{"compound": "KI", "space_group": "Fm-3m", "method": "DFT (PBE)", "cell volume per atom [Å3/atom]": 46, "experiment": "volume 44.09 Å³/atom (diffraction)"}
{"compound": "TaW2", "space_group": "I4/mmm", "method": "r2SCAN meta-GGA", "cell volume per atom [Å3/atom]": 16}
{"compound": "TiSiC2", "space_group": "P-4m2", "method": "PET-MAD-S 1.6 (machine-learned potential)", "cell volume per atom [Å3/atom]": 12}
{"compound": "Co3OsAl4", "space_group": "Im-3m", "method": "DFT-LDA", "cell volume per atom [Å3/atom]": 12}
{"compound": "wurtzite BeTe", "space_group": "P63mc", "method": "DFT (PBEsol)", "cell volume per atom [Å3/atom]": 22}
{"compound": "1T-SnS2", "system": "P = 1.5 GPa", "method": "PBE+D3(BJ)", "cell volume per atom [Å3/atom]": 21}
{"compound": "CaZnSbF", "space_group": "P4/nmm", "method": "DFT-LDA", "cell volume per atom [Å3/atom]": 19}
{"compound": "ordered Ga0.25Al0.75N", "space_group": "I-42m", "method": "DFT (PBE)", "cell volume per atom [Å3/atom]": 11}
{"compound": "L12 ScAl3", "method": "DFT-LDA", "cell volume per atom [Å3/atom]": 16}
{"compound": "alpha-quartz SiO2", "system": "biaxially strained by -1.5% in the (0001) plane", "method": "PBE+D3", "cell volume per atom [Å3/atom]": 12, "experiment": "unstrained SiO2 (P3121): volume 12.62 Å³/atom (diffraction)"}
{"compound": "ordered Al0.5Ga0.5Sb", "space_group": "P-4m2", "method": "PET-OMAD-S (machine-learned potential)", "cell volume per atom [Å3/atom]": 29}
{"compound": "211 MAX phase Nb2AlC", "method": "DFT (PBE)", "cell volume per atom [Å3/atom]": 15}